LDA gives a sheet of HgB2C8N8 (P-3m1) (2 layers) a cleavage energy of 0.31 J/m². HSE06+D3(BJ) predicts that a neutral Se vacancy (site 4 of 4) in Pt5Se8Te2 (P-3m1) (45-atom cell, from the pure elements) (remark: doubtful: it includes the strain energy of another functional's geometry) has a formation energy of 2.50 eV. OFR2 predicts that a neutral Ta antisite on the Cr site in Cr1 Mo2 N2 Ta1 (P4mm) (24 atoms per supercell) has a density of states within about 0.4 eV of the Fermi level of 0.376 states/eV per atom, a spin polarisation near the Fermi level of 14.78 %, a net spin moment of the cell of 6.038 μB and a largest spin moment on one atom of 2.499 μB. DD-RSH-CAM gives LiAlSiGeO6 (P2) a calculated band gap of 9.11 eV. r²SCAN gives a (100)-oriented O1 Sb1 Y1 Zn1 surface (P4/nmm) (film thickness 4.0 Å) a surface energy of 0.68 J/m². r²SCAN gives a W-for-As substitution in As2 Ba1 Mg2 O8 (R-3) (on 1 of 8 sublattice sites) a lattice constant a of 5.034 Å, a lattice constant c of 23.31 Å, a mean distance from the doped site to its 4 nearest neighbours of 1.842 Å and a change in volume per atom of 0.778 %. optPBE-vdW predicts that the (110) surface of NbFeIrAl (F-43m) (6.4 Å film) (remark: doubtful) has a magnetic moment of 0.17 μB per atom. r²SCAN predicts that a (100)-oriented Ag1 Ba1 Mg1 surface (P4/nmm) (film thickness 4.7 Å) (remark: doubtful: the cell may not be fully relaxed) has a density of states within about 0.2 eV of the Fermi level of 0.775 states/eV per atom. r²SCAN gives C1 In2 Y6 (Fm-3m) a formation energy of -0.57 eV per atom. GGA-PBEsol gives Ca1 Ru2 S6 (P-31m) a volume of 17.7 Å³ per atom. OFR2 gives Mn2 Nb1 Zr1 (P4/mmm) a density of states within about 0.2 eV of the Fermi level of 0.740 states/eV per atom, a mean Fermi velocity of 4.006 10⁵ m/s, a spin polarisation near the Fermi level of -32.90 % and a largest spin moment on one atom of 0.319 μB. HSE06 predicts that K1 S2 Sm1 (R-3m) (remark: doubtful: the run may have ended in a false, metastable or unconverged electronic or spin state) has a density of states within about 0.2 eV of the Fermi level of 0.743 states/eV per atom, a spin polarisation near the Fermi level of 100 % and a largest spin moment on one atom of 5.246 μB. PBEsol+DMFT gives the (001) surface of Co4Ni (Immm) (12.2 Å film) a largest lasting moment of a d shell in the paramagnet of 1.302 μB, a largest instantaneous moment of a d shell of 1.783 μB and a mass enhancement of the quasiparticles of 2.568. LDA predicts that an Y-for-Sr substitution (next to 10 Ca and 2 Sr) in Ca5 Sr3 (Cmmm) (16.7% Y substitution) has a density of states within about 0.4 eV of the Fermi level of 1.454 states/eV per atom. HSE06 gives neutral Cu in an interstitial position in lutetium fluoride (LuF3) (Pm-3m) (32 atoms per supercell) a largest shift of a host atom of 0.050 Å. GGA-PBEsol gives Al2 As1 B2 Ga2 P5 (C2) (remark: doubtful: it relaxed to a cell whose proportions differ from the given one's by over 8%) a formation energy of -0.22 eV per atom. GGA-PBEsol gives a (110)-oriented Ag1 Te2 Zn1 surface (I-42d) (film thickness 4.4 Å) a density of states within about 0.2 eV of the Fermi level of 1.031 states/eV per atom. HSE06 predicts that Ca1 P4 Sr2 (Fdd2) has a formation energy of -1.03 eV per atom. LDA gives Cd substituting for La in monoclinic LaTaO4 (P21/c) (1 in 4) a net spin moment of the cell of 0.999 μB and a largest spin moment on one atom of 0.368 μB. r²SCAN gives the (11-20) surface of BaSr2Mg2In2 (R-3m) (7.8 Å film) a surface energy of 0.65 J/m². GGA-PBEsol gives NiAs-type CoSb (P63/mmc) a volume of 16.2 Å³ per atom. In experiments on it, the volume is 16.79 Å³/atom (diffraction). r²SCAN gives a neutral Ge vacancy in Ge1 Ni9 V2 (P4/mmm) (48 atoms per supercell) a mean outward shift of the defect site's first shell of neighbours of -0.025 Å and a largest shift of a host atom of 0.041 Å. HSE06 predicts that a Re-for-Ta substitution in M'-type gadolinium tantalate (on 1 of 4 sublattice sites) has a calculated gap between filled and empty levels of 2.215 eV, a net spin moment of the cell of 30 μB and a largest spin moment on one atom of 6.952 μB. r²SCAN predicts that KCr4O8 (I4/m) has a density of states within about 0.4 eV of the Fermi level of 0.289 states/eV per atom, a spin polarisation near the Fermi level of 100 % and a largest spin moment on one atom of 2.071 μB.